crystal	space group	case	functional	remark	result	measured
In2MnSnTe4	I-42m	-	LAK	-	largest spin moment on one atom 4.287 μB	-
Co3AsO7	R3m	-	r2SCAN meta-GGA	-	largest spin moment on one atom 2.900 μB	-
tetragonal CsRbMnHgF6	I-4m2	-	DFT (PBEsol)	-	largest spin moment on one atom 2.802 μB	-
cubic Ba2FeNbO6	Fm-3m	-	r2SCAN meta-GGA	-	largest spin moment on one atom 4.120 μB	-
orthorhombic CsRbVF5	Cmcm	-	PBE+U	-	largest spin moment on one atom 1.890 μB	-
CoCl2	-	2D form, -1.5% uniaxial strain along the shortest lattice vector	HSE03	-	largest spin moment on one atom 2.650 μB	-
GdNb3O9	C2/m	-	PBE+U	-	largest spin moment on one atom 6.840 μB	-
monoclinic Mn3Ag4ZnO8	C2/m	-	r2SCAN meta-GGA	-	largest spin moment on one atom 3.740 μB	-
cubic MnGa4	Im-3m	-1.2% equibiaxial strain in (001)	DFT (PBEsol)	-	largest spin moment on one atom 0.980 μB; mean in-plane stress, positive in tension -2.531 GPa	unstrained MnGa4 (cubic PtHg4 type, Im-3m): ordered moment = 0.8 μB (for Mn, 1.5 K, neutron powder diffraction)
cubic Cs2NaFeF6	Fm-3m	-	r2SCAN meta-GGA	-	largest spin moment on one atom 4.257 μB	-
orthorhombic CuFePO4	Pnma	-	r2SCAN meta-GGA	-	largest spin moment on one atom 3.640 μB	-
tetragonal La2VAlO6	P4/mmm	-	r2SCAN meta-GGA	doubtful	largest spin moment on one atom 1.736 μB	-
BiCrNi2O6	Ama2	-	r2SCAN meta-GGA	-	largest spin moment on one atom 1.630 μB	-
monoclinic MnPS3	C2/m	uniaxial ε_[010] = +2.25%, ε⊥ = 0	LDA+U	doubtful: the result may have an error that comes from the set-up or the analysis	largest spin moment on one atom 4.359 μB	unstrained MnPS3 (monoclinic layered, antiferromagnetic, C2/m): ordered moment = 4.43 μB (for Mn, neutron powder diffraction)
spinel MgCr2O4	-	-	r2SCAN meta-GGA	not the ground state	largest spin moment on one atom 2.890 μB	ordered moment = 2.63 μB (for Cr, 4.2 K)
tetragonal Ta3VS10	P4mm	under 3 GPa	DFT (PBE)	doubtful	largest spin moment on one atom 0.380 μB	-
scacchite (MnCl2)	R-3m	-	HSE06 hybrid DFT	not the ground state	largest spin moment on one atom 4.520 μB	-
Ba2CaIrO6	Fm-3m	-	DFT (PBEsol)	not the ground state	largest spin moment on one atom 1.076 μB	-
cubic LiFeO2	Fd-3m	-	r2SCAN meta-GGA	-	largest spin moment on one atom 4.120 μB	LiFeO2 (tetragonal, I41/amd): ordered moment = 4.5 μB (for Fe, 77 K)
monoclinic H4MnO2Br2	C2/m	-	HSE06 hybrid DFT	not the ground state	largest spin moment on one atom 4.585 μB	-
orthorhombic BaCdFe4O8	Imm2	-	PBE+U	-	largest spin moment on one atom 4.120 μB	-
orthorhombic Sr4Pd4NiP5	Cmcm	-	DFT (PBE)	-	largest spin moment on one atom 0.000 μB	-
rhombohedral CdCr3O7	R-3	-	r2SCAN meta-GGA	-	largest spin moment on one atom 2.250 μB	-
CaNiSi2O6	C2/c	+2% uniaxial strain along [001]	DFT (PBE)	-	largest spin moment on one atom 1.625 μB; energy relative to the unstrained cell 1.952 meV/atom; uniaxial stress, positive in tension 3.056 GPa	-
tetragonal Y5Ni2Sb	I4/mcm	-	DFT (PBE)	-	largest spin moment on one atom 0.000 μB	-
rhombohedral CaY2CrO6	R-3	-3% equibiaxial strain in (0001)	r2SCAN meta-GGA	doubtful: the cells may be in different spin or electronic states, so their differences needn't come from the stated change	largest spin moment on one atom 1.965 μB	-
Cr8Ni12B6Sn3	Fm-3m	-	DFT (PBE)	-	largest spin moment on one atom 0.000 μB	-
orthorhombic CrNbO4	Cmmm	+0.75% strain applied along the [010] axis	HSE06 hybrid DFT	-	largest spin moment on one atom 2.466 μB	-
NiIBr	-	sheet, +1% biaxial strain in its plane	HSEsol	-	largest spin moment on one atom 1.496 μB	-
rhombohedral K2ReCl3Br3	R3m	shear strain of +4.5% between the [0001] and [1-100] directions	PW91	-	largest spin moment on one atom 2.509 μB	-
hexagonal V7Fe3B8	P6/mmm	-	DFT (PBE)	-	largest spin moment on one atom 1.610 μB	-
hexagonal Li6MnO4	P63mc	-	r2SCAN meta-GGA	-	largest spin moment on one atom 3.623 μB	-